Computed values

compound & symmetry & system & functional & result & experiment \\
\hline
NaCl-type uranium antimonide & - & - & DFT (LDA) & volume 27.6 A^3/atom & volume = 29.66 Å³/atom (diffraction) \\
Ti$_5$Te$_4$ & No. 87 & - & DFT (r2SCAN) & N(E) within ~0.4 eV of E$_F$ 0.764 states/eV per atom & - \\
Ti2MnSe6 & C2/m & - & r2SCAN+rVV10 & N(E) within ~0.4 eV of E$_F$ 0.302 states/eV per atom; DOS spin polarization near E$_F$ 34.22 %; largest atomic spin magnetic moment 3.324 μB & - \\
Sn$_2$In$_3$CoCa$_3$ & No. 189 & neutral calcium vacancy (V$_{Ca}$), supercell size: 27 atoms & DFT (r2SCAN) & mean outward relaxation of the nearest neighbours around the defect -0.172 Å; max. displacement of host atoms 0.501 Å & - \\